Calculated properties

Al4As3PO16 (space group I-4)
functional: GGA-PBEsol
electron effective mass: 0.67 electron masses

orthorhombic ordered Ga0.25Al0.75Sb0.25As0.75 (space group Amm2, No. 38)
functional: GGA-PBEsol
longitudinal speed of sound in a polycrystal: 5.149 km/s
transverse speed of sound in a polycrystal: 2.903 km/s
elastic Debye temperature: 331.4 K

monoclinic SnZrS4 (space group P2/m, No. 10), atomically thin sheet, 2 layers
functional: PBE+D3(BJ)
remark: doubtful: the gap is so narrow that the bands may be inverted
electron effective mass: 0.36 electron masses

1T-hafnium(IV) sulfide, atomically thin sheet, 2 layers
functional: PBE0@PBE
calculated band gap: 2.82 eV
observed: bulk HfS2 (CdI2-type layered hexagonal, P-3m1): band gap 2.01 eV (single crystal, 300 K, optical absorption)

AgAlSeTe (space group Cc), (010) surface, 4.4 Å film
functional: PET-OMat-S (machine-learned potential)
surface energy: 0.19 J/m²

trigonal In3Ag2 (0001) surface (space group P-3m1, No. 164), 17.5 Å film
functional: r²SCAN
remark: doubtful
density of states within about 0.2 eV of the Fermi level: 0.307 states/eV per atom

trigonal ordered Hf0.75Zr0.25SSe (space group P3m1, No. 156), atomically thin sheet, 2 layers
functional: HSE06@PBE
calculated smallest direct gap: 1.442 eV

Si7Ge (space group Cm)
functional: RPBE
calculated widest gap near the Fermi level: 0.493 eV
calculated gap between filled and empty levels: 0.493 eV

trigonal Pt3SnS6Se2 (space group P3m1, No. 156), substitutional I on the Se site (site 2 of 2), 1 in 6
functional: LDA
remark: doubtful: it includes the strain energy of another functional's geometry
substitution energy: 0.41 eV

tetragonal dihafnium silicide (Hf2Si) (space group I4/mcm, No. 140), neutral Si vacancy, 24-atom cell, Si-rich
functional: LDA
formation energy: 3.87 eV

InGaN2 (space group R3m), Cd substituting for In, 1 in 7
functional: r²SCAN
lattice constant a: 3.348 Å
lattice constant c: 16.72 Å
mean distance from the doped site to its 4 nearest neighbours: 2.199 Å
change in volume per atom: 0.117 %

orthorhombic Zn3SSe2 (100) surface (space group Cmc21, No. 36), 5.9 Å film
functional: revPBE
remark: doubtful: it includes the strain energy of another functional's geometry
surface energy: 0.28 J/m²